According to DFT (PBE), Ca4PAsI2 (space group C2/m) has an atomic volume of 30.8 Å³/atom.

At the PET-OMat-S (machine-learned potential) level, Hg substituting for Al (site 1 of 2) in GaAl2Sb3 (space group P3m1) (1 in 8) shows a substitution energy E_sub of 0.84 eV.

At the DFT (PBEsol) level, In2Al3P4As (space group R3m) (remark: without LO-TO splitting) shows a top zone-centre optical mode of 454 cm^-1.

At the PBE0@PBE level, the (001) facet of tin difluoride (SnF2) (space group #92) (6.4 Å thick) shows a calculated minimum direct energy gap of 5.001 eV.

At the DFT (PBEsol) level, HfTi2N3 (space group #155) shows a density of 8.474 g/cm^3, an average nearest-neighbour interatomic distance of 2.129 Å, a lattice parameter a of 5.107 Å, a length of lattice vector c of 8.229 Å, a Ti–neighbour distance averaged over the 6 closest atoms of 2.177 Å and a Hf–neighbour distance averaged over the 6 closest atoms of 2.206 Å.

According to r2SCAN+rVV10, a 2D sheet of molybdic anhydride-II (3-layer slab) has an electron affinity χ of 6.59 eV. In experiments on MoO3 (Pnma), the electron affinity is 6.4 eV.

According to DFT-LDA, a (010)-cut slab of Ni4GeSi (≈10-Å-thick layer, indices in the ordered crystal's lattice basis) has a DOS near EF (about ±0.2 eV) of 0.624 states/eV per atom.

At the PBEsol+D3 level, the (11-20) facet of MgZn3S2Se2 (space group #156) (6.0 Å thick) shows an ionisation energy of 5.90 eV.

According to PW91, neutral Mn on the Ba site (Mn(Ba)) in barium manganese trioxide (BaMnO3) (space group #186) (vs. pure elements, 30 atoms/cell) (remark: doubtful: it includes the strain energy of another functional's geometry) has an energy of formation of 5.43 eV.

According to DFT (PBEsol), the (11-20) facet of CdHgS2 (space group #160) (4.1 Å thick) has an average nearest-neighbour interatomic distance of 2.449 Å, a slab thickness between the outermost nuclei of 2.477 Å and a minimum nearest-neighbour distance of 2.445 Å.

According to DFT (PBEsol), a Fe atom occupying a Co lattice site (Fe(Co)) in YCo2Ge2 (space group #139) (substituted fraction x = 1/10) has a lattice parameter a of 3.911 Å, a length of lattice vector c of 9.988 Å, an average of the 4 shortest interatomic distances from the doping site of 2.295 Å and a relative variation of the volume per atom of 0.144 %.

At the MACE-MPA-0 (machine-learned potential) level, a neutral Sn-on-Si antisite in Sn2GeSi (space group R3m) (28-atom cell, from the pure elements) shows an energy of formation of 0.01 eV.

According to DFT-LDA, the (100) surface of orthorhombic NiGe (space group Pnma) (7.9 Å film) has a DOS near EF (about ±0.2 eV) of 0.529 states/eV per atom.

According to HSEsol, the (11-20) facet of Pb5S3SeTe (space group #160) (4.3 Å thick) has a calculated bandgap of 2.08 eV.

At the DFT (PBEsol) level, dinickel boride (Ni2B) (space group #140) shows an atomic volume of 8.5 Å³/atom. In the lab, it shows a volume of 8.82 Å³/atom (diffraction).

According to DFT (PBEsol), a Sb atom occupying a Ge lattice site (Sb(Ge)) (4-fold site) in GeSi2N4 (space group #160) (substituted fraction x = 1/4) has a calculated widest DOS gap near the Fermi level EF of 1.990 eV and a calculated energy separation between the highest filled and lowest empty states of 0.000 eV.

At the rSCAN level, GeSb2S2Te2 (space group #160) (remark: doubtful: the gap is so narrow that the bands may be inverted) shows a CBM effective mass of 0.10 mₑ.

According to HSE06@PBE, neutral Te on the Hf site (Te(Hf)) in a sheet of Hf2ZrS4Te2 (supercell of 36 atoms) has a calculated widest DOS gap near the Fermi level EF of 1.564 eV and a calculated energy separation between the highest filled and lowest empty states of 1.564 eV.

At the SevenNet-0 (machine-learned potential) level, a neutral Cd vacancy in CdHfO3 (space group R3c) (70-atom cell, from the pure elements) shows an energy of formation of 3.25 eV.

According to PBE+D3, the (11-20) facet of CdZnNCl (space group #160) (5.2 Å thick) has an electron affinity χ of 3.58 eV.

According to DFT (PBEsol), a (10-10) film of MnPdGe (about 10 Å thick, with Pt for the outermost Pd) has an average nearest-neighbour interatomic distance of 2.533 Å, a distance between the outermost atomic planes of 8.489 Å and a minimum distance d_min from a substitution site to any atom in the rest of the slab of 2.428 Å.

At the PET-OMAD-S (machine-learned potential) level, hexagonal Pd2Ge (space group P-62m) shows an atomic volume of 14.7 Å³/atom.

At the SevenNet-0 (machine-learned potential) level, the (11-20) surface of CdZnNF (space group P3m1) (6.8 Å film) shows a surface energy per unit area of 0.44 J m⁻².

According to DFT (PBEsol), a neutral B interstitial in B20 CoSi (space group P213) (32-atom cell, Co-rich) has an energy of formation of 3.20 eV.